{"formula": "Co2 Cu1 Sn4", "sg": "C2/m", "xc": "DFT (PBEsol)", "average DOS within approximately ±0.4 eV of the Fermi level [states/eV per atom]": 0.607}
{"formula": "ordered Mg0.375Cd0.375Zn0.25S", "sg": "P-4", "case": "neutral Zn-site vacancy (VZn) (site 2 of 2), 32-atom simulation cell", "xc": "mBEEF", "net spin magnetic moment per cell [μB]": 2, "max. atomic spin moment ms [μB]": 0.311}
{"formula": "NaScP2S6", "sg": "Fdd2", "case": "Hf substituting for Sc, 1 in 4", "xc": "hybrid DFT (HSE06)", "remark": "doubtful: it includes the strain energy of another functional's geometry", "ΔE_sub [eV]": 2.01}
{"formula": "MnP-type PdGe", "sg": "Pnma", "observed": "volume 15.75 Å³/atom (diffraction)", "xc": "MACE-MPA-0 (machine-learned potential)", "cell volume per atom [A^3/atom]": 16.5}
{"formula": "(010) ordered CdS0.25Se0.75 surface", "sg": "C2/m", "case": "7.9 Å thick layer", "xc": "hybrid DFT (HSE06)", "ionization potential [eV]": 5.55}
{"formula": "RbNbCl6", "sg": "R-3", "case": "(11-20) surface, 4.7 Å film", "xc": "DFT (PBEsol)", "conduction band minimum below the vacuum level [eV]": 5.08}
{"formula": "Al1 Fe2", "case": "(0001) slab, roughly 10 Å in thickness, a {111} face of the cubic parent, outermost iron substituted with cobalt", "xc": "PBEsol+DMFT", "largest local d moment surviving at long times in the paramagnet [μB]": 1.579, "largest instantaneous d-shell magnetic moment [μB]": 2.198}
{"formula": "K2Li2HfSe4", "sg": "C2/m", "case": "(010) surface, 4.0 Å film", "xc": "DFT (r2SCAN)", "conduction band minimum below the vacuum level [eV]": 1.89}
{"formula": "ordered In0.875Ga0.125Te", "sg": "C2", "case": "Sn substituting for In (SnIn) (site 5 of 5), substituted fraction x = 1/14", "xc": "r²SCAN+SOC", "remark": "doubtful: it includes the strain energy of another functional's geometry", "ΔE_sub [eV]": 1.08}
{"formula": "Bi1 Cs2 Na2 Sb1 Tl2", "sg": "Pm", "xc": "hybrid DFT (HSE06)", "calculated band gap [eV]": 0.65}
{"formula": "ordered Ir3In0.5Al0.5", "sg": "P4/mmm", "case": "Au substituting for Ir (AuIr) (next to 4 In and 8 Ir), substituted fraction x = 1/24", "xc": "DFT (r2SCAN)", "unit-cell parameter a [Å]": 3.916, "lattice parameter c [Å]": 7.745, "average distance from the dopant site to its 12 nearest neighbors [Å]": 2.829, "relative change in volume per atom [%]": 0.646}
{"formula": "Ge4 Hf2 Ni4 Ti1", "sg": "Immm", "case": "neutral Ge-site vacancy (VGe) (9-fold site), 33-atom cell, μi = μi(pure element)", "xc": "DFT (r2SCAN)", "ΔEf [eV]": 2.42}
{"formula": "Al1 Mn1 Te4", "sg": "P2/m", "case": "two-dimensional (2D) nanosheet, number of layers: 2", "xc": "hybrid DFT (HSE06)", "remark": "doubtful: this k-mesh is coarse for a metal", "electron work function [eV]": 5.44}
{"formula": "Ge1 O4 Sr2", "sg": "P21/c", "case": "In substituting for Sr (InSr) (8-fold site), substituted fraction x = 1/8", "xc": "DFT (PBEsol)", "remark": "doubtful", "ΔE_sub [eV]": 5.25}
{"formula": "InCrS3", "sg": "Cmc21", "case": "sheet, 1 layer", "xc": "PBEsol+DMFT", "largest local d moment surviving at long times in the paramagnet [μB]": 3.146, "largest instantaneous d-shell magnetic moment [μB]": 3.349}
{"formula": "(100) Ag2 Ge1 Mg1 Te4 surface", "sg": "I-42m", "case": "15.8 Å thick layer", "xc": "hybrid DFT (HSE06)", "calculated minimum direct band gap [eV]": 0.786}
{"formula": "Bi3 Ga1 Hf2", "sg": "P-4m2", "xc": "optPBE-vdW", "average DOS within approximately ±0.4 eV of the Fermi level [states/eV per atom]": 0.465}
{"formula": "HfZrV4", "sg": "F-43m", "case": "neutral Hf vacancy, 24-atom cell", "xc": "r²SCAN+SOC", "average DOS within approximately ±0.4 eV of the Fermi level [states/eV per atom]": 1.349}
{"formula": "Ir1 Sn1", "sg": "P-3m1", "case": "Pb substituting for Ir (PbIr), substituted fraction x = 1/18", "xc": "MS-PBEl", "remark": "doubtful: it includes the strain energy of another functional's geometry", "ΔE_sub [eV]": 1.66}
{"formula": "Cl2 Nb1 Se2", "sg": "P-1", "case": "two-dimensional (2D) nanosheet, number of layers: 2", "xc": "r²SCAN+D3(BJ)-ATM", "ionization potential [eV]": 5.45}
{"formula": "Al2 Zr3", "sg": "P42/mnm", "case": "Hf substituting for Zr (HfZr) (site 2 of 3), substituted fraction x = 1/24", "xc": "DFT (r2SCAN)", "average DOS within approximately ±0.4 eV of the Fermi level [states/eV per atom]": 0.937}
{"formula": "NbCo7", "sg": "Fm-3m", "xc": "PBEsol+DMFT", "largest local d moment surviving at long times in the paramagnet [μB]": 0.772, "largest instantaneous d-shell magnetic moment [μB]": 1.736}
{"formula": "ordered In0.875Al0.125P", "sg": "Fmm2", "case": "neutral In-site vacancy (VIn) (site 2 of 3), 32-atom cell, μi = μi(pure element)", "xc": "hybrid DFT (HSE06)", "remark": "doubtful: it includes the strain energy of another functional's geometry", "ΔEf [eV]": 5.53}
{"formula": "Fe1 Pt3 V2", "case": "(010) slab, film thickness ca. 11 Å, Miller indices {110} referred to the underlying tetragonal lattice", "xc": "DFT (PBEsol)", "remark": "not the ground state; doubtful", "electron work function [eV]": 4.91}